## amorphous Te0.53As0.47
r2SCAN results
static dielectric constant: 19.994

## cubic BaF2, Ba self-interstitial, growth conditions most conducive to defect formation
r²SCAN with HSE06 band edges results
remark: further charges may be stable
formation energy with Fermi level at valence band top (charge +1): -4.11 eV
formation energy with Fermi level at valence band top (charge 0): 3.50 eV

## AuInMnTe3 [Cmcm, #63]
r²SCAN+rVV10 results
field gradient Vzz (Au): -25.9 ×10²¹ V/m²
field gradient's asymmetry (Au): 0.16

## ordered Sr0.5Ca0.5IrN [P-4m2, #115]
r2SCAN results
field gradient Vzz (Ir): -56.1 ×10²¹ V/m²
field gradient's asymmetry (Ir): 0.05
quadrupole coupling size (Ir): 1106 MHz
highest NQR line (Ir): 553 MHz

## AgAu2Sn4 [C2/m, #12]
r2SCAN results
field gradient Vzz (Au): 7.51 ×10²¹ V/m²
field gradient's asymmetry (Au): 0.05
quadrupole coupling size (Au): 99.4 MHz
highest NQR line (Au): 49.7 MHz

## TeTi [P63/mmc, #194]
r²SCAN+SOC results
orbital moments (spins along c, Te): 0.003 μB
orbital moments (spins along a, Ti): -0.016 μB
orbital moments (spins along a, Te): 0.002 μB

## OZn [P63mc, #186], vanadium replacing Zn, Wyckoff position 2b at (1/3, 2/3, 0.83), growth conditions that minimize the defect formation energy
r²SCAN with HSE06 band edges results
remark: further charges may be stable
formation energy with Fermi level at valence band top (charge +3): -4.63 eV

## Ba3P14 [P21/c, #14]
r²SCAN+SOC results
undoped conductivity over relaxation time (best conducting, 900 K): 5.9e-05 ×10¹⁸ per Ω m s
undoped conductivity over relaxation time (second, 900 K): 3.5e-05 ×10¹⁸ per Ω m s

## Al2GeN4Zn [I-42m, #121], neutral vacancy on the Ge sublattice, Ge-rich regime
r2SCAN results
formation energy: 8.3 eV

## CuHfIrRh [Pmmm, #47]
r2SCAN results
field gradient Vzz (Hf): 6.92 ×10²¹ V/m²
quadrupole coupling size (Hf): 564 MHz
highest NQR line (Hf): 115 MHz

## TlInS2-III [P63/mmc], holes
HSE06+SOC results
Seebeck coefficient at 600 K (doping 1e+21 per cm³): 49 μV/K

## anatase O2Ti [I41/amd, #141], interstitial Pt, growth conditions most conducive to defect formation
r²SCAN with HSE06 band edges results
remark: further charges may be stable
formation energy with Fermi level in mid gap: 0.92 eV

## Ni3Sn4 [C2/m]
MS2 results
formation energy: -0.3 eV/atom
experimental value: formation enthalpy -168 kJ/mol

## NaW2O5(AsO4) [P212121], As on W's site, site 4a at 0.11 0.11 0.65, in the growth that favours it most
r²SCAN with HSE06 band edges results
remark: further charges may be stable
formation energy with Fermi level in mid gap: 1.99 eV

## K5O6U [C2/m, #12]
r2SCAN results
net magnetic moment: 0.0 μB/atom

## Fe2Ga5Hf4 [P2/m, #10]
r2SCAN results
Curie temperature: 195 K

## O2SnZn [C2/m, #12]
r²SCAN+SOC results
undoped Seebeck coefficient with scattering by density of states (900 K): -1045 μV/K

## BaSrAu [Pbca]
r2SCAN results
field gradient Vzz (Au): -8.00 ×10²¹ V/m²
field gradient's asymmetry (Au): 0.52
quadrupole coupling size (Au): 106 MHz
highest NQR line (Au): 55.3 MHz

## CoGaHfIr [F-43m, #216]
r²SCAN+SOC results
orbital moments (spins along c, Co): 0.046 μB
orbital moments (spins along c, Ir): 0.027 μB
orbital moments (spins along a, Ir): 0.009 μB

## O9Sr4Ta2 [P63/m, #176], W replacing Ta
HSE06 results
transition level above valence band (-1/-2): 5.31 eV
transition level below conduction band (-1/-2): 0.58 eV

## Co4Ge2Sc [P42/mnm, #136]
r2SCAN results
spin wave stiffness: 617 meV Å²
exchange stiffness: 17 pJ/m

## Cu4NiPd3 [Immm, #71]
r²SCAN+SOC results
magnetic anisotropy constant: 0.0084 MJ/m³
magnetic anisotropy energy: 0.0053 meV per magnetic atom

## AgCrS2 [P63/mmc, #194]
r²SCAN+SOC results
orbital moments (spins along c, Cr): -0.011 μB
orbital moments (spins along a, Cr): -0.019 μB

## Mg2Pt3Ge [R-3m]
r2SCAN results
field gradient Vzz (Pt): 22.9 ×10²¹ V/m²
field gradient's asymmetry (Pt): 0.89

## B6Co21Sn2 [Fm-3m, #225]
r2SCAN results
remark: without LO-TO splitting
highest zone-center phonon frequency: 566 cm-1

## CrMn2V [P4/mmm, #123]
r²SCAN+SOC results
orbital moments (spins along c, Cr): -0.015 μB
orbital moments (spins along c, Mn): 0.008 μB
orbital moments (spins along a, Cr): -0.015 μB
orbital moments (spins along a, Mn): 0.008 μB

## MgOSc2 [R-3m, #166]
r2SCAN results
lowest plasmon: 8.40 eV
width of hyperbolic range: 0.00 eV

## rock-salt SrO [Fm-3m], Cl on O's site
r²SCAN with HSE06 band edges results
remark: further charges may be stable
transition level above valence band (+1/0): 4.77 eV

## Ag3C6CoN6 [P-31m, #162], free carriers (electrons)
HSE06+SOC results
highest power factor over relaxation time (300 K): 19 ×10¹⁰ W/(m K² s)
highest power factor over relaxation time (600 K): 35 ×10¹⁰ W/(m K² s)
highest power factor over relaxation time (900 K): 43 ×10¹⁰ W/(m K² s)

## Bi2Se6Sn3 [R-3m, #166], free carriers (electrons)
r²SCAN+SOC results
remark: The undoped crystal's own electrons and holes change the coefficient by 10 μV/K or more up to 10²⁰ per cm³ at 300 K, up to 10²⁰ at 600 K and up to 10²⁰ at 900 K, and the second set's often at heavier doping and lower temperature too. Those values, of which some even have their sign reversed, hang on the overlap, and on giving electrons and holes the same relaxation time. r2SCAN can close a real gap. HSE06 gives these bands a gap of 0.06 eV
highest power factor over relaxation time (300 K): 7.5 ×10¹⁰ W/(m K² s)
highest power factor over relaxation time (600 K): 20 ×10¹⁰ W/(m K² s)
highest power factor over relaxation time (900 K): 27 ×10¹⁰ W/(m K² s)

## pyrochlore Ir2Nd2O7
r2SCAN results
remark: 4f levels left out
states at Fermi level with spin-orbit coupling: 0.33 per eV per atom

## CdIn4P4S [R3m]
HSE06+SOC results
undoped conductivity over relaxation time (600 K): 1.3e-05 ×10¹⁸ per Ω m s